DFT results

cesium thallium scandium fluoride (Cs2TlSc3F12) in R-3m, No. 166
functional: r²SCAN
V/N: 19 Å3/atom

CaScGa2Al2 in P-3m1
functional: r²SCAN
V/N: 20 Å3/atom

calcium neptunium zirconium oxide (CaNpZrO6) in P-31c, No. 163
functional: r²SCAN
V/N: 14 Å3/atom

intermetallic Y3Pd2Ga in P4/mmm, No. 123
functional: r²SCAN
V/N: 22 Å3/atom

yttrium ruthenium germanide (Y3Ru2Ge4) in C2/m, No. 12
functional: r²SCAN
V/N: 20 Å3/atom

sodium thallium indium chloride (NaTl2InCl6) in I4/m, No. 87
functional: r²SCAN+rVV10
V/N: 27 Å3/atom

Rb2AgBrCl3 in Amm2, No. 38
functional: r²SCAN+rVV10
V/N: 33 Å3/atom

calcium lanthanum selenide (CaLa3Se4) in Pm-3m, No. 221
functional: r²SCAN+rVV10
V/N: 28 Å3/atom

intermetallic Pt8Cu2Al in C2/m, No. 12
functional: r²SCAN
V/N: 15 Å3/atom

cesium copper magnesium sulfide (CsCuMgS2) in Cmme, No. 67
functional: r²SCAN+rVV10
V/N: 25 Å3/atom

intermetallic ScNiCu4 in F-43m, No. 216
functional: r²SCAN
V/N: 13 Å3/atom

intermetallic Mg5ZnIn in P4/mmm, No. 123
functional: r²SCAN
V/N: 22 Å3/atom

silver manganese chloride (Ag5Mn3Cl16) in Cm, No. 8
functional: r²SCAN+U+rVV10
V/N: 23 Å3/atom

Y4MnOS6 in P6_3mc, No. 186
functional: r²SCAN
V/N: 20 Å3/atom

C10H12CdCl2CuN4O7 in P-1, No. 2
functional: r²SCAN+rVV10
V/N: 11 Å3/atom

intermetallic Zr3Pd2PtAl3 in P-62m, No. 189
functional: r²SCAN
V/N: 18 Å3/atom

intermetallic YRuZn in Pnma, No. 62
functional: r²SCAN
V/N: 19 Å3/atom

C14H14N12O6Zn in P-1, No. 2
functional: r²SCAN+rVV10
V/N: 10 Å3/atom
experimental value: volume = 10.24 Å³/atom (291 K, diffraction)

barium protactinium zirconium oxide (Ba3PaZr2O9) in P-3m1, No. 164
functional: r²SCAN
V/N: 16 Å3/atom

SrCaMnS3 in Pnma
functional: r²SCAN
V/N: 23 Å3/atom

CsK2IBr4 in C2/c
functional: r²SCAN+rVV10
V/N: 41 Å3/atom

intermetallic Ca3Pd3Sn8 in C2/m, No. 12
functional: r²SCAN
V/N: 24 Å3/atom

CaMgGa6 in Pmm2
functional: r²SCAN
V/N: 20 Å3/atom

intermetallic NbVAl in Imma, No. 74
functional: r²SCAN
V/N: 16 Å3/atom

Na2ZnPo2 in Ibam, No. 72
functional: r²SCAN+rVV10
V/N: 30 Å3/atom

C8H5FeNO2S in P-1, No. 2
functional: r²SCAN+rVV10
V/N: 12 Å3/atom
experimental value: volume = 12.48 Å³/atom (100 K, diffraction)

intermetallic SrLa12Co6 in Im-3, No. 204
functional: r²SCAN
V/N: 29 Å3/atom

lithium neptunium sulfide (Li2NpS3) in C2/m, No. 12
functional: r²SCAN
V/N: 20 Å3/atom

sodium gallium hafnium bromide (NaGaHfBr6) in P-31c, No. 163
functional: r²SCAN+rVV10
V/N: 31 Å3/atom

Ac2Fe2Ge2N in C2/m, No. 12
functional: r²SCAN
V/N: 21 Å3/atom

sodium magnesium neptunium oxide (Na3Mg2NpO6) in C2/m, No. 12
functional: r²SCAN
V/N: 12 Å3/atom

lithium barium bismuth phosphide (Li2Ba2BiP) in P-6m2, No. 187
functional: r²SCAN+rVV10
V/N: 29 Å3/atom